WMo2GeSi5 in Cm, -1.2% uniaxial strain along [010] | LDA | N(E) within ~0.2 eV of EF: 0.097 states/eV per atom
CdMn2SiO6 in P-3m1 | LDA (remark: not the ground state; doubtful: it includes the strain energy of another functional's geometry) | E_form: -1.73 eV/atom
β-Ti3Au, biaxially strained by +1.6% in the (001) plane, cell otherwise fixed | PET-MAD-S 1.6 (machine-learned potential) | softest optical mode frequency at q = 0 (negative if unstable): 95.38 cm-1
InGa2As3 in I-4m2, No. 119, (001) plane strained biaxially by +1.2% | PET-OMAD-S (machine-learned potential) | softest optical mode frequency at q = 0 (negative if unstable): 53.90 cm-1
Si2GeO6 in C222 | PBE (remark: doubtful) | harmonic mean of the directional hole effective masses: 2.848 mₑ
YPd4B in P6/mmm, No. 191 | PBEsol | calculated bandgap energy: 0.00 eV
Ga5PAs3Sb in R3m | GFN1-xTB (tight binding) | volume: 24.7 A^3/atom
CuBiOTe in P4/nmm, No. 129, (100) plane strained biaxially by -1% | PBEsol | volume: 18.8 A^3/atom
MoAl2 in I4/mmm, No. 139 | PET-OMat-S (machine-learned potential) (remark: doubtful: the cell is unstable against strain in DFT) | c11: 117.8 GPa | c12: 219.2 GPa | c13: 99.98 GPa | c33: 224.2 GPa | c44: 90.94 GPa
Au2AgSb in Amm2 | r2SCAN+rVV10 (remark: doubtful: it includes the strain energy of another functional's geometry) | E_form: 0.05 eV/atom
AgScOS in P3m1 | PBEsol | E_form: -1.52 eV/atom
KLaSn2O6 in P4/mmm, No. 123, uniaxial ε_[001] = +3%, ε⊥ = 0 | PBEsol | strain energy per atom: 9.759 meV atom⁻¹ | σ_uniaxial (tensile > 0): 7.766 GPa
GeSi5N8 in Pm, No. 6, (100) plane strained biaxially by -1.2% | r2SCAN (remark: without LO-TO splitting) | highest phonon wavenumber at q = 0 (without LO–TO splitting): 1081 cm-1
NaAgClI in P4/mmm, No. 123 | PBE | volume: 28.0 A^3/atom
Fe2PtPd in P4/mmm, No. 123, ferromagnetic order | PBEsol | lattice parameter along the a axis: 3.787 Å | lattice constant c: 3.705 Å | crystal density: 12.92 g/cm3 | avg. NN distance rNN: 2.649 Å
In2PSb in R-3m, No. 166 | LDA | c33: 104.4 GPa | c44: 39.10 GPa | Poisson's ratio (Hill): 0.333 | vL (polycrystal): 3.943 km/s | vt (polycrystal): 1.972 km/s | elastic Debye temperature θD: 230.3 K
Cd2HfZrO6 in Fm-3m, No. 225 | PBE (remark: doubtful) | N(E) within ~0.2 eV of EF: 0.070 states/eV per atom
InGaCdO4 in R3m, No. 160 | PBE+D3(BJ) | calculated direct band gap: 0.606 eV
LaYSc2O6 in P-3m1, No. 164 | r2SCAN (remark: doubtful) | harmonic mean of the directional hole effective masses: 1.643 mₑ
η-AuSn4 in Ccce, No. 68, (100) plane strained biaxially by -2.4% | PBE | volume: 25.7 A^3/atom [measured: unstrained AuSn4 (Aea2): volume = 24.84 Å³/atom (diffraction)]
cobalt dioxide, 2D slab, +0.8% in-plane uniaxial strain perpendicular to the shortest lattice vector | r2SCAN (remark: doubtful: the run may have ended in a false, metastable or unconverged electronic or spin state) | N(E) within ~0.2 eV of EF: 0.656 states/eV per atom | spin polarisation of the electronic states near the Fermi level: -99.97 % | maximum local spin moment: 0.738 μB
LuBiAl2O6 in P4/mmm, No. 123, at 10 GPa | PBE | softest optical mode frequency at q = 0 (negative if unstable): -251.5 cm-1
AgLi7O4 in Cm, No. 8, using the NaLi7O4 cell parameters | PBEsol | CBM effective mass: 0.66 mₑ
Mg2CdZn3Se6 in P3m1, No. 156 | MACE-MPA-0 (machine-learned potential) | volume: 25.9 A^3/atom